Compound; Symmetry; System; Method; Theoretical VBM–CBM gap [eV]; measured
TlIO3; R3m, no. 160; -; DFT-HSE06; 3.80; -
Eu(PF6)Cl; R3m, no. 160; -; r2SCAN+rVV10; 1.66; -
RbAuO2; Cmcm, no. 63; -; HSE06 with spin-orbit coupling; 3.38; -
ZnMoTeO6; P2_12_12, no. 18; -; DFT-r2SCAN; 3.32; -
CsCaBi; Pnma, no. 62; -; DFT-HSE06; 1.62; -
CsAuBi; Imma, no. 74; -; DFT-HSE06; 0.00; -
Cs3CuAu2Sb2; C2/m, no. 12; -; DFT-HSE06; 1.70; -
Cs2AlF5; P4/mmm, no. 123; -; DFT-HSE06; 7.71; -
K2Y2H5; R-3m, no. 166; -; DFT-PBE; 0.00; -
Cd2Cr4SeS7; R3m, no. 160; -; DFT-r2SCAN; 1.27; -
CaIr2As2; I4/mmm, no. 139; spin-restricted; DFT-r2SCAN; 0.00; -
Cs2Pb2Te3; I2_13, no. 199; -; DFT-r2SCAN; 1.38; -
Tl2SnF6; Fm-3m, no. 225; -; DFT-HSE06; 5.73; -
BaHf(BO3)2; R-3c, no. 167; -; DFT-HSE06; 6.59; -
K2MgBr4; Cmmm, no. 65; -; DFT-HSE06; 5.15; -
HfMo; P4/nmm, no. 129; -; DFT-PBE; 0.00; -
Mn4PtAu; P4/mmm, no. 123; -; DFT-r2SCAN; 0.00; -
Ba2Cd2Bi2Te; R-3m, no. 166; -; DFT-PBE; 0.00; -
Mg2SiO4; Fd-3m, no. 227; -; DFT-HSE06; 6.99; Mg2SiO4 (forsterite, Pnma): band gap = 8.8 eV
PbSn5O6; P4mm, no. 99; -; DFT-HSE06; 0.98; -
KIrTlH7; Cm, no. 8; -; DFT-HSE06; 3.55; -
MnVSe2; Fd-3m, no. 227; -; DFT-r2SCAN; 0.68; -
KLiP2O6; C2, no. 5; -; DFT-r2SCAN; 6.31; -
SrPb2TeO6; Fm-3m; -; r2SCANh; 3.44; -
Ac4Te5S; P21/m; -; DFT-HSE06; 1.08; -
Ti3Fe8Al; P3m1, no. 156; -; DFT-r2SCAN; 0.00; -
rock-salt InN; -; -; DFT-HSE06; 0.96; InN (P63mc): band gap = 0.7 eV (photoluminescence)
Sc2Ir2In; P4/mbm, no. 127; -; DFT-r2SCAN; 0.00; -
RbS; P6_3/mmc, no. 194; -; DFT-HSE06; 2.85; -
Mg(NH2)Br; C222_1, no. 20; -; DFT-HSE06; 5.32; -
Ca3BiI3; Pm-3m, no. 221; -; DFT-HSE06; 1.99; -
K2TeI6; R-3, no. 148; -; DFT-HSE06; 2.14; K2TeI6 (P21/c): optical gap = 1.38 eV (optical)